Formula & Symmetry & Case & expt. & Functional & Mean atomic volume [Å³/atom] \\
\hline
TaNb$_{2}$Br$_{7}$ & I4/mmm, no. 139 & NSP calculation & - & r2SCAN+D4 & 28.9 \\
V$_{2}$O$_{4}$·H$_{2}$O & Fmm2, no. 42 & - & - & r²SCAN & 11.9 \\
Lu(OH)Br2 & P-1 & - & - & r2SCAN+D4 & 23.0 \\
Li$_{2}$CN$_{2}$ (lithium cyanamide) & Pnnm, no. 58 & - & Li2CN2 (I4/mmm): volume = 11.78 Å³/atom (diffraction) & r2SCAN+rVV10 & 10.2 \\
RbMg$_{8}$Se$_{8}$Br & Imm2, no. 44 & - & - & r2SCANh & 28.3 \\
NaFeF$_{4}$ (sodium tetrafluoroferrate) & P2$_{1}$/c, no. 14 & - & - & r²SCAN & 12.8 \\
Ac$_{2}$TeI$_{4}$ & C2/m, no. 12 & - & - & r²SCAN & 41.7 \\
TlInBr$_{2}$ & R-3m, no. 166 & - & - & r²SCAN & 36.9 \\
LiThF5 & P212121 & - & - & r²SCAN & 12.3 \\
YbSb2O4Cl & P4/mmm & - & - & r²SCAN & 15.4 \\
YPt$_{2}$Si$_{2}$ & I4/mmm, no. 139 & - & - & r²SCAN & 17.1 \\
KTiPSe$_{5}$ & C2/m, no. 12 & - & - & r2SCAN+rVV10 & 27.5 \\
SrCd3 & P63/mmc & - & - & r²SCAN & 27.5 \\
RaVHO$_{2}$ & Cmcm, no. 63 & - & - & r2SCAN+U+rVV10 & 13.6 \\
SrAu2(CN)4 & P4/mmm & - & - & r²SCAN & 17.9 \\
SrAg2SnSe4 & Ama2 & - & - & HSEsol & 26.8 \\
Zr$_{2}$TaC$_{3}$ & C2/m, no. 12 & - & - & GGA-PBE & 12.3 \\
ZrTaC$_{2}$ & R-3m, no. 166 & - & - & r²SCAN & 12.0 \\
K$_{2}$TlCl$_{3}$ & Immm, no. 71 & - & - & r2SCAN+rVV10 & 30.9 \\
V$_{2}$CCl$_{2}$ & P-3m1, no. 164 & - & - & r2SCAN+rVV10 & 14.6 \\
KCuFe$_{2}$S$_{4}$ & I-4m2, no. 119 & - & - & r²SCAN & 20.2 \\
AgAuS & Pbcm, no. 57 & - & - & GGA-PBEsol & 21.5 \\
Ag$_{5}$Fe$_{3}$Al$_{2}$S$_{10}$ & Pm, no. 6 & - & - & r²SCAN & 21.0 \\
LuNpSe4 & P21/m & - & - & r2SCAN+rVV10 & 23.9 \\